DFT results

[LDA (VWN)] ZrLa2MgO6 in R-3: computed smallest direct gap = 4.287 eV
[HSE12] ZnAg2Ca3 in P2/m: density of states within about 0.4 eV of the Fermi level = 0.586 states/eV per atom
[GGA-PBEsol] Sc2InAl3As6 in Pm: density of states within about 0.4 eV of the Fermi level = 0.308 states/eV per atom
[rVV10] SnF4 in I-43m, at 6 GPa: lowest optical phonon at the zone centre (negative if imaginary) = -141.7 cm⁻¹
[DFT-LDA] ScHfO2 in P63/mmc: volume = 10.8 Å³ per atom
[HSE] kagome-staircase V2Ni3O8: density = 4.853 g/cm³, mean distance to the nearest neighbour = 1.779 Å, lattice constant a = 5.929 Å, lattice constant b = 11.38 Å, lattice constant c = 8.234 Å, mean distance from Ni to its 6 nearest neighbours = 2.063 Å [measured: density = 4.86 g/cm³ (powder, X-ray density, X-ray and neutron diffraction), a = 5.906, b = 11.38, c = 8.24 Å (diffraction, on the paper's own axes)]
[PET-MAD-S 1.6 (machine-learned potential)] Hf6C in P-31m: elastic constant C44 = 61.27 GPa, Poisson's ratio (Hill average) = 0.220, longitudinal speed of sound in a polycrystal = 3.907 km/s, transverse speed of sound in a polycrystal = 2.341 km/s, elastic Debye temperature = 282.9 K
[GGA-PBEsol] CuPt2Pd in P4/mmm: volume = 14.0 Å³ per atom